{"compound": "tetragonal Pd2YO4", "space_group": "I4_1/a", "method": "r²SCAN", "bulk modulus [GPa]": 175}
{"compound": "cubic Hg3Te2Cl2", "space_group": "I2_13", "method": "r2SCAN+rVV10", "bulk modulus [GPa]": 25}
{"compound": "perovskite InBiO3", "space_group": "Pna2_1", "method": "r²SCAN", "bulk modulus [GPa]": 105}
{"compound": "tetragonal HgBa2", "space_group": "I4/mmm", "method": "optB86b-vdW", "energy of formation [eV per atom]": -0.4}
{"compound": "(001)-oriented tetragonal CoFe8 surface", "space_group": "I4/mmm", "method": "r²SCAN", "work function [eV]": 3.8}
{"compound": "(331)-oriented fcc Au surface", "method": "r²SCAN", "surface energy [J/m²]": 1.0, "measured": "Au (fcc, Fm-3m): mean surface energy 1.4 J/m² (solid surface tension)"}
{"compound": "tetragonal InMg2CuSe4", "space_group": "I-42m", "method": "r²SCAN", "bulk modulus [GPa]": 55}
{"compound": "tetragonal V2La3N6", "space_group": "I4/mmm", "method": "r²SCAN", "bulk modulus [GPa]": 163}
{"compound": "tetragonal Al2GaTa", "space_group": "I4/mmm", "method": "the RPA on the bulk modulus (on r2SCAN's orbitals)", "bulk modulus by the RPA [GPa]": 137}
{"compound": "rhombohedral Sn3Bi2Se6", "space_group": "R-3m", "method": "optB86b-vdW", "density [g/cm³]": 6.73, "energy above competing phases [meV/atom]": 1, "measured": "Sn3Bi2Se6 (orthorhombic): density 6.883 g/cm³ (calculated from X-ray cell)"}
{"compound": "B2 CoSc", "method": "r²SCAN", "energy of formation [eV per atom]": -0.3}
{"compound": "Li4Sn3V5O16", "space_group": "P1", "method": "r2SCAN+U+rVV10", "density [g/cm³]": 4.96, "energy above competing phases [meV/atom]": 65}
{"compound": "tetragonal Cu4BaS4", "space_group": "I4/m", "method": "r²SCAN", "volume [Å³ per atom]": 19}
{"compound": "Mn2SiB2", "space_group": "P4/mbm", "method": "r²SCAN", "shear modulus [GPa]": 128, "Young's modulus [GPa]": 307}
{"compound": "monoclinic RuMnLa3S7", "space_group": "P2_1", "method": "r²SCAN", "energy of formation [eV per atom]": -1.7}
{"compound": "orthorhombic Rh4RuHf3", "space_group": "Pbam", "method": "r²SCAN", "bulk modulus [GPa]": 211}
{"compound": "monoclinic Ca3K2I8", "space_group": "C2/m", "system": "start: HSE06", "method": "G0W0@HSE06", "least direct gap by G0W0 from HSE06 [eV]": 6.71, "excess of the least direct gap over the band gap by G0W0 from HSE06 [eV]": 0.04}
{"compound": "monoclinic Ru3Sr2O8", "space_group": "C2/m", "method": "r2SCAN+U", "calculated least direct gap [eV]": 1.67}
{"compound": "CrB-type TaB", "method": "GGA-PBEsol", "bulk modulus [GPa]": 303, "measured": "bulk modulus 302 GPa (compression measurement)"}
{"compound": "murdochite-type MnNi6O8", "method": "derived from the RPA on the spins' coupling (on r2SCAN+U's orbitals)", "absolute difference in energy between parallel spins and the best other order by the RPA [meV per magnetic atom]": 95}
{"compound": "tetragonal ordered MgSn0.5Si0.5P2", "space_group": "I-4", "method": "HSE", "calculated least direct gap [eV]": 2.34}
{"compound": "rhombohedral Co15Mn2Y2", "space_group": "R-3m", "method": "r²SCAN", "volume [Å³ per atom]": 13}
{"compound": "BaSrSiS4", "space_group": "P21/m", "method": "r2SCAN+rVV10", "density [g/cm³]": 3.55, "energy above competing phases [meV/atom]": -13, "cohesive energy [eV/atom]": 4.93}
{"compound": "tetragonal Ga5Co4Mn", "space_group": "P4/mmm", "method": "r2SCAN+DMFT at 600 K with a fixed double counting, paramagnetic", "paramagnet's gap by DMFT [eV]": 0.0, "largest instantaneous local moment along one axis by DMFT [μB]": 2.90, "lasting local moment by DMFT [μB]": 2.41}